DFT results

Task: estimate the DFT (r2SCAN) result for chalcopyrite MgSiSb2 (100).
Answer: surface formation energy 0.6 J m⁻²

Task: estimate the r²SCAN+rVV10 result for Zn3Sb2P4 in P21.
Answer: formation energy -0.2 eV/atom

Q: What does DFT (r2SCAN) give for Ba3Sn4Ge2 in P-3m1, No. 164?
A: The net magnetization is 0.0 μB/atom.

Task: estimate the DFT (r2SCAN) result for WRh (100) in Pmma, No. 51.
Answer: work function Φ 4.8 eV

Task: estimate the hybrid DFT (HSE06) result for zircon-type TaBO4.
Answer: calculated energy gap 5.3 eV

Q: What does DFT (r2SCAN) give for Lu4FeCo3C4 in P42/mmc?
A: The formation energy is -0.4 eV/atom.

Q: What does PBEsol+DMFT at 600 K with a fixed double counting give for zinc-blende CoN (double counting: fixed, bands: pbesol, kelvin: 600)?
A: The magnetic-ion PDOS normalized to the total DOS at the poorer DMFT gap edge (0 when the gap is absent or determined by a wide band) is 0.00 %.

Q: What does PBEsol+DMFT at 600 K with a fixed double counting, paramagnetic give for Co5Pd8S14 in C222 (double counting: fixed, bands: pbesol, kelvin: 600)?
A: The DMFT gap in the paramagnetic phase is 0.0 eV, the correlation-induced mass enhancement calculated with DMFT is 1.72, the DMFT Sommerfeld coefficient Cel/T per formula unit is 49.6 mJ/(mol K²), the largest dynamically screened local magnetic moment along a single axis in the paramagnetic phase (DMFT) is 0.72 Bohr magnetons and the largest equal-time local moment along one axis in DMFT is 1.69 Bohr magnetons.

Q: What does DFT (r2SCAN) give for GeN in P21/m, No. 11?
A: The net magnetization is 0.0 μB/atom.

Task: estimate the r²SCAN+U result for AgV2O5 in Pnma, No. 62.
Answer: calculated energy gap 0.6 eV

Task: estimate the r²SCAN+U result for FeP2TeO8 in P-1, No. 2.
Answer: maximum local magnetic moment 3.33 Bohr magnetons, magnetisation μ0M 0.00 T and energy gain of the FM state over the most stable alternative spin configuration -1 meV per magnetic atom

Q: What does DFT (r2SCAN) give for Ti2Nb3Fe10Sn5 in Immm, No. 71?
A: The net magnetization is 0.0 μB/atom.

Task: estimate the DFT (r2SCAN) result for BaMg2Te3 in P-3m1, No. 164.
Answer: calculated energy gap 1.5 eV

Task: estimate the DFT (r2SCAN) result for Cu2MgSiS4 in Pmn21, No. 31.
Answer: bulk modulus K 80 GPa

Q: What does r²SCAN+U+rVV10 give for NiCo2SnO6 in P-1, No. 2?
A: The calculated energy gap is 0.0 eV.

Task: estimate the DFT (r2SCAN) result for BaCl2 in P-62m.
Answer: r2SCAN-calculated ε_inf 3.12

Task: estimate the hybrid DFT (HSE06) result for Th2IrH3O2 in I4mm, No. 107.
Answer: calculated energy gap 0.0 eV

Task: estimate the r²SCAN+U+rVV10 result for AuVCl6 in P-1, No. 2 (remark: the magnetic order is undecided).
Answer: net magnetization 0.1 μB/atom

Task: estimate the r²SCAN+U result for the (001) surface of NiFe2O4 in Pmma (remark: may be polar).
Answer: surface formation energy 1.4 J m⁻²

Task: estimate the r²SCAN+rVV10 result for CaAuAs in P63/mmc.
Answer: rigidity modulus 35 GPa and elastic modulus 89 GPa

Q: What does DFT (r2SCAN) give for Sr4ON2 in Fd-3m, No. 227?
A: The ρ_calc is 4.18 g cm⁻³, the decomposition energy (negative if stable) is 58 meV atom⁻¹ and the cohesive energy of the solid is 4.08 eV/atom.

Task: estimate the r²SCAN+rVV10 result for BiMoO3 in P-1, No. 2.
Answer: formation energy -1.7 eV/atom

Task: estimate the r²SCAN+rVV10 result for Hg2ZnS3 in P212121, No. 19.
Answer: net magnetization 0.0 μB/atom

Q: What does diffusion Monte Carlo on cohesion (with LDA's fixed nodes, against r²SCAN) give for CsBH4 in F-43m, No. 216?
A: The DMC correction to E_coh is 0.01 eV/atom.

Task: estimate the DFT (r2SCAN) result for Sr3La3CoPd5As6 in P31m, No. 157.
Answer: formation energy -1.2 eV/atom

Task: estimate the DFT (r2SCAN) result for BaYZr2O5N in P1, No. 1.
Answer: bulk modulus K 153 GPa

Q: What does r²SCAN+U give for Ti2O3 in Pbcn, No. 60?
A: The ρ_calc is 4.57 g cm⁻³.
In experiments on Ti2O3 (hexagonal, R-3c), the density is 4.6 g/cm³ (theoretical density).

Q: What does DFT (r2SCAN) give for Ag2IrWO6 in P2/m?
A: The ρ_calc is 8.27 g cm⁻³, the decomposition energy (negative if stable) is 62 meV atom⁻¹, the cohesive energy of the solid is 5.00 eV/atom and the density of states at the Fermi level is 0.17 per eV per atom.

Task: estimate the r²SCAN+rVV10 result for Ti3NbAs5 in R3m, No. 160.
Answer: net magnetization 0.0 μB/atom

Q: What does DFT (r2SCAN) give for BiVO4 in C2221, No. 20?
A: The atomic volume is 14 Å3/atom.
In experiments on BiVO4 (Pbcn), the volume is 13.51 Å³/atom (diffraction).

Task: estimate the DFT (r2SCAN) result for Zn2HfO4 in C2/m, No. 12.
Answer: net magnetization 0.0 μB/atom

Q: What does r²SCAN+rVV10 give for AgInO(AsO4) in P21/m, No. 11?
A: The formation energy is -1.2 eV/atom.